First-principles data

Hf2Sn2S7Se (Cm), +2% biaxial strain in the (001) plane, other dimensions held by LDA (remark: doubtful: the gap is so narrow that the bands may be crossed or inverted) -> theoretical VBM–CBM gap 0.1 eV
Al2 Cu1 Ni2 Ru1 (P-4m2) by GGA-PBE -> cell volume per atom 15 Å3/atom
Al3 Cu1 In2 O8 (Cm) by r²SCAN (remark: doubtful: it includes the strain energy of another functional's geometry) -> E_f -2.4 eV/atom
Ag1 Au1 O1 (P4/mmm), P = 2.5 GPa by revPBE+D3(BJ) (remark: without LO-TO splitting) -> highest Γ-point phonon frequency 482 cm⁻¹
RhCu (Pmma) by LDA -> theoretical VBM–CBM gap 0.0 eV
NaCl-type BaSe, (001) biaxial strain, ε_∥ = +1.5%, ε_⊥ = 0 by r2SCAN+D3(BJ) -> strain energy per atom 4.520 meV atom⁻¹, average in-plane normal stress (+ tensile, − compressive) 1.464 GPa
Pd1 Th1 (Pnma), biaxially strained by +1% in the (001) plane by GGA-PBEsol -> cell volume per atom 24 Å3/atom [lab value: unstrained Pd1 Th1 (Pnma): volume 24.25 Å³/atom (diffraction)]
Mg2ZnO3 (P-3m1), +1% biaxial strain in the (0001) plane by BLYP -> average electron effective mass 0.33 mₑ